{"formula": "(100) CoNiGeSi surface", "sg": "P2₁, no. 4", "case": "t_film = 13.7 Å", "xc": "GGA-PBE", "surface formation energy [J/m²]": 1.07}
{"formula": "rock-salt PbTe", "sg": "Fm-3m", "case": "(001) surface, 9.7 Å film", "xc": "HSEsol", "electron affinity χ [eV]": 3.68, "experiment": "PbTe (Fm-3m): electron affinity = 4.6 eV (photoemission)"}